r²SCAN+U fit to orders, Monte Carlo run on ilmenite-type NiMnO3 [R-3] finished: Curie temperature TC by total-energy mapping = 244 K [observed: Curie temperature = 437 K]
r²SCAN+U fit to orders, Monte Carlo run on rhombohedral lanthanum nickel manganite, transition: Curie finished: Curie temperature TC by total-energy mapping = 258 K [observed: La2NiMnO6 (double perovskite): Curie temperature = 275 K]
r²SCAN+U fit to orders, Monte Carlo run on manganese ferrite (MnFe2O4) [#74], transition: Curie finished: Curie temperature TC by total-energy mapping = 806 K [observed: MnFe2O4 (jacobsite): Curie temperature = 300 °C (approximate)]
r²SCAN+U fit to orders, Monte Carlo run on Mn2CrF6 [C2/m], transition: Curie finished: Curie temperature TC by total-energy mapping = 20 K
r²SCAN+U fit to orders, Monte Carlo run on iron(III) oxide (Fe2O3) [#74], transition: Curie finished: Curie temperature TC by total-energy mapping = 830 K [observed: Fe2O3 (γ (maghemite), cubic): Curie temperature = 675 °C (varies with treatment)]
r²SCAN+U fit to orders, Monte Carlo run on KVMoF6 [#8], transition: Curie finished: Curie temperature TC by total-energy mapping = 176 K
r²SCAN+U fit to orders, Monte Carlo run on NiCrF6 [#87] finished: Curie temperature TC by total-energy mapping = 109 K
r²SCAN+U fit to orders, Monte Carlo run on MgCo2O3 [#12], transition: Curie finished: Curie temperature TC by total-energy mapping = 161 K
r²SCAN fit to orders, Monte Carlo run on BaCr2Te4 [#11] finished: Curie temperature TC by total-energy mapping = 168 K
r²SCAN+U fit to orders, Monte Carlo run on Ba3Fe2O7 [#64] finished: Curie temperature TC by total-energy mapping = 216 K
r²SCAN+U fit to orders, Monte Carlo run on vanadium ferrite (Fe2VO4) [#74], transition: Curie finished: Curie temperature TC by total-energy mapping = 376 K [observed: Fe2VO4 (spinel, Fd-3m): Curie temperature = 448 K]
r²SCAN+U fit to orders, Monte Carlo run on alpha-vanadium(IV) oxide sulfate [#85] finished: Curie temperature TC by total-energy mapping = 7 K [observed: Curie temperature = 4.2 K (α, approximate, ferrimagnetic)]
r²SCAN+rVV10 fit to orders, Monte Carlo run on Tl2CrBr4 [#64] finished: Curie temperature TC by total-energy mapping = 304 K
r²SCAN+U fit to orders, Monte Carlo run on Co3F8 [#12], transition: Curie finished: Curie temperature TC by total-energy mapping = 148 K
r²SCAN+rVV10 fit to orders, Monte Carlo run on GaCrSe3 [#164] finished: Curie temperature TC by total-energy mapping = 284 K
r²SCAN+U fit to orders, Monte Carlo run on MnVO3 [Cmcm], transition: Curie finished: Curie temperature TC by total-energy mapping = 72 K [observed: MnVO3 (triclinic ilmenite (phase I), P-1): Curie temperature = 70 K]